When Al4Ga3InP8 [R3m] is calculated with HSE06, the calculated energy gap is 1.88 eV.
We ran r2SCAN on HfSi5C6 [R3] (+3% (0001) biaxial strain, out-of-plane dimension fixed) and found that its static k value is 13.9.
We ran PBEsol on Ga2Pd [Fm-3m] and found that its cell volume per atom is 17.1 Å^3/atom.
When HgMg4S2Se3 [R3m] is calculated with r2SCAN, the cell volume per atom is 25.4 Å^3/atom.
We ran TASK on NaLi2As [R3m] and found that its electron effective mass is 0.26 m_e.
When InScY2N4 [P4/mmm] (+1.5% (001) biaxial strain) is calculated with LDA, the cell volume per atom is 13.3 Å^3/atom.
When GeF4 [I-43m] (at 3 GPa) is calculated with PBEsol+D3(BJ) (remark: without LO-TO splitting), the highest phonon wavenumber at q = 0 (without LO–TO splitting) is 724 cm^-1.
We ran PBEsol on Ti2Si [P4/nmm] and found that its phonon-limited in-plane resistivity ρab at 300 K is 37.94 μΩ·cm, its c-axis electron-phonon resistivity at 300 K is 60.67 μΩ·cm, its dimensionless electron–phonon coupling λel-ph is 0.484 and its electron mean free path λ (300 K) is 3.462 nm.
When MoMg3P4 [Pmn2_1] (-1% strain applied along the [100] axis) is calculated with PET-OMAD-S (machine-learned potential) (remark: without LO-TO splitting), the highest phonon wavenumber at q = 0 (without LO–TO splitting) is 425 cm^-1.
We ran HSE06 on RhNiMg4 [Cmmm] and found that its Debye temperature from elastic wave velocities is 417.3 K.
When Ga5ZnTi2 [Cmmm] is calculated with PBEsol, the bulk modulus K is 112 GPa.
We ran evGW0@PBEsol on BaCu2Se2 [P-3m1] (on the lattice of SrCu2Se2) and found that its calculated energy gap is 1.44 eV. As measured, BaCu2Se2 (Pnma) has an optical gap of 1.8 eV (roughly, at room temperature, by optical transmission and diffuse reflectance, on a polycrystal).
We ran LDA on GaHg3Sr [I4mm] and found that its DOS within ~0.2 eV of EF is 0.438 states/eV per atom.
We ran sX-LDA on Mg2NaCsSb2 [P-3m1] (lattice parameters set to CsNaCd2Sb2 values) and found that its calculated energy gap is 1.26 eV.
When Cd3SnSTe3 [Pm] is calculated with N12, the DOS within ~0.2 eV of EF is 0.185 states/eV per atom.
When MgPd2Al [Fm-3m] is calculated with r2SCAN, the formation energy from the elements is -0.85 eV per atom.